DFT results

CoAuCu3In (space group P3m1), on the lattice of PdAuCu3In; r²SCAN; theoretical band gap 0.00 eV
cubic Ba2BiTaO6; GGA-PBEsol; hole mass (harmonic mean over directions) 0.352 m_e
tetragonal HfMnPt2 (space group P4/mmm, #123); MS2 (remark: doubtful: it includes the strain energy of another functional's geometry); formation energy -0.82 eV/atom
HfNbPtS6 (space group P3m1); HSE06+D3(BJ); density of states within about 0.2 eV of the Fermi level 0.184 states/eV per atom
orthorhombic Ti2NbCo8Al (space group Fmmm, #69), -1% biaxial strain parallel to (001); PET-OMAD-S (machine-learned potential); energy relative to the unstrained cell 2.232 meV/atom; mean in-plane stress, positive in tension -3.089 GPa
monoclinic HfZrTa4Mo2C6 (space group Pm, #6), +1.5% biaxial strain parallel to (010); GGA-PBEsol; density of states within about 0.4 eV of the Fermi level 0.333 states/eV per atom; energy relative to the unstrained cell 9.411 meV/atom; mean in-plane stress, positive in tension 8.107 GPa
tetragonal Pd2CuSn (space group P4/mmm, #123), pressure: 4 GPa; optB86b-vdW; density of states within about 0.2 eV of the Fermi level 0.393 states/eV per atom; mean Fermi velocity 6.905 10⁵ m/s
monoclinic FeAsO4 (space group C2, #5); mBEEF; largest spin moment on one atom 4.069 μB [measured: FeAsO4 (P21/c): ordered moment 4.01 μB (for Fe, 4.2 K, time-of-flight neutron powder diffraction)]
stannite Cu2MnSnS4 (space group I-42m), +1% uniaxial strain along [001]; LDA; density of states within about 0.2 eV of the Fermi level 0.177 states/eV per atom; spin polarisation near the Fermi level 27.87 %; largest spin moment on one atom 4.175 μB [measured: unstrained Cu2MnSnS4 (I-42m): ordered moment 4.28 μB (single crystal, for Mn, 2 K, single-crystal neutron diffraction)]
alpha-rhombohedral B, uniaxial strain ε = +1.6% along [11-20]; TASK; electron effective mass 0.53 m_e [measured: unstrained B (β-rhombohedral, R-3m): electron mass 4.5 m_e]
monoclinic Li3SbO4 (space group C2/m, #12); LDA (VWN); theoretical smallest direct gap 2.635 eV
monoclinic BaCuBiS3 (space group P21/m, #11), uniaxial strain ε = +0.75% along [010]; r²SCAN; electron effective mass 0.42 m_e
Ge2SiC (space group R3m); r²SCAN; density of states within about 0.2 eV of the Fermi level 0.128 states/eV per atom
TaCo4Cu (space group F-43m); GGA-PBEsol (remark: doubtful); magnetic moment 0.45 μB/atom
monoclinic In4BiAs2Sb (space group C2, #5); PBE0 (remark: doubtful: the k-mesh, or the interpolation on it, may be too coarse); theoretical band gap 0.58 eV
BaAuCdGe2 (space group I-4m2); GGA-PBEsol; volume 22.9 Å³/atom
tetragonal Rb3MnO4 (space group I-42m, #121), pressure: 2 GPa; r²SCAN; magnetic moment 0.25 μB/atom
tetragonal Ca2MgAg4In3 (space group P-4m2, #115); PET-MAD-S 1.6 (machine-learned potential); formation energy -0.29 eV/atom
Cd2HgSe2Te (space group P3m1); HSE; theoretical smallest direct gap 0.423 eV; hole mass (harmonic mean over directions) 0.144 m_e; median energy of the optical transitions 4.331 eV
orthorhombic VSnS3Se (space group Ima2, #46); GGA-PBEsol; lattice constant a 7.753 Å; lattice constant b 10.29 Å; lattice constant c 6.536 Å; density 4.394 g/cm³; mean distance to the nearest neighbour 2.400 Å; shortest distance from Se to its first shell of neighbours 2.524 Å
tetragonal Cu5SnSi (space group P4/mmm, #123), uniaxial strain ε = -3% along [110]; LDA; density of states within about 0.2 eV of the Fermi level 0.285 states/eV per atom
Rb2LiPF6 (space group Fm-3m); GGA-PBEsol (remark: doubtful); electron effective mass 1.34 m_e
monoclinic C4HAs5 (space group P21/c, #14); PET-OMAD-S+D3(BJ) (machine-learned potential); shear modulus (Hill average) 32.47 GPa; Young's modulus (Hill average) 75.56 GPa; Poisson's ratio (Hill average) 0.163
monoclinic La4CuO7 (space group C2/m, #12); MACE-MPA-0 (machine-learned potential); formation energy -3.14 eV/atom